Computed values

Within DFT-PBEsol, tetragonal Hf1 O6 Sr2 Ti1 in P4/mmm, No. 123 (+3% biaxial strain in the (110) plane) (remark: doubtful) is found to have a harmonic mean of the directional hole effective masses of 1.310 m0.
A15 Cr$_3$Ge (-1% uniaxial strain along [110]) was studied in DFT (r2SCAN), where its average volume per atom equals 11.7 Å³/atom.
cubic Ni in Fm$\bar{3}$m, No. 225 was studied in DFT (LDA), where its N(E) within ~0.2 eV of E$_F$ equals 1.633 states/eV per atom, its average Fermi velocity equals 2.890 10⁵ m/s, its electron spin polarization in an energy window around E$_F$ equals -79.13 %, its Voigt–Reuss–Hill shear modulus equals 114.5 GPa, its Hill Young's modulus E$_H$ equals 298.9 GPa and its C11 equals 348.8 GPa. In the lab, Ni (Fm-3m) shows a shear modulus of 79.3 GPa (polycrystal), a Young's modulus of 200 GPa (fcc) and a C11 of 248.1 GPa (single crystal, 300 K).
trigonal Ni1 Sn2 Zn1 in P$\bar{3}$m1, No. 164 (-1% biaxial strain in the (0001) plane) was studied in DFT (LDA), where its average volume per atom equals 17.8 Å³/atom.
Within DFT-PBEsol, HgZn3S3Se in P3m1 (+3% uniaxial strain along [1-100]) is found to have a harmonic mean of the directional hole effective masses of 0.311 m0, an E$_{strain}$ of 3.948 meV/atom and a longitudinal stress in uniaxial tension (+) or compression (−) of 2.135 GPa.
Within SevenNet-0+D3(BJ) (machine-learned potential), monoclinic S3 Sb2 in C2/m, No. 12 is found to have an E$_f$ of -0.36 eV/atom. When S3 Sb2 (Pnma) is measured, the formation enthalpy is -0.3145 eV/atom (298 K, EMF of concentration cells).
orthorhombic Cu1 H4 P1 in Cmmm, No. 65 was studied in rev-vdW-DF2, where its ρ equals 3.328 g/cc, its average nearest-neighbor distance equals 1.761 Å, its cell parameter a equals 5.888 Å, its b equals 5.978 Å, its lattice constant c equals 2.794 Å and its P-site bond length averaged over the 2 nearest neighbours equals 1.736 Å.
cubic La1 Pt1 Sb1 in F$\bar{4}$3m, No. 216 was studied in DFT (r2SCAN), where its E$_f$ equals -1.31 eV/atom.
monoclinic Cd5 O7 Zn2 in C2/m, No. 12 was studied in SevenNet-l3i5 (machine-learned potential), where its bulk modulus B equals 132 GPa.
Within DFT (LDA), Na2TaNbO6 in R3 is found to have a C33 of 236.8 GPa, a C44 of 65.12 GPa, a Poisson's ratio (Voigt–Reuss–Hill average) of 0.280, a polycrystalline longitudinal sound velocity of 6.419 km/s, a transverse elastic wave velocity in the polycrystal of 3.549 km/s and an elastic-constant Debye temperature T$_D$ of 521.1 K.
HfZr2Ta2N5 in R-3m was studied in PET-MAD-S 1.6 (machine-learned potential), where its average volume per atom equals 11.4 Å³/atom.
Within DFT-PBE, stishovite (SiO$_2$) in P4$_2$/mnm, No. 136 is found to have a calculated energy band gap of 5.27 eV. Experimentally, it has an optical gap of 8.75 eV (single crystal, 290 K, optical absorption threshold).
Within hybrid DFT (HSE06), a free-standing 2D crystal of Mo3 S1 Se5 (remark: doubtful) is found to have an ionisation energy of 5.93 eV.
Within DFT-PBEsol, tetragonal Ba1 Hf1 O2 S1 in P4/mmm, No. 123 is found to have an E$_f$ of -2.75 eV/atom.
Within PW91, rhombohedral As2 Ga8 P5 Sb1 in R3m, No. 160 is found to have a calculated energy band gap of 0.00 eV.
tetragonal Co2 Fe5 Mn1 Ni2 in P4/mmm, No. 123 was studied in DFT-PBEsol, where its N(E) within ~0.2 eV of E$_F$ equals 1.233 states/eV per atom, its electron spin polarization in an energy window around E$_F$ equals -43.32 % and its largest on-site spin moment equals 2.682 μ_B.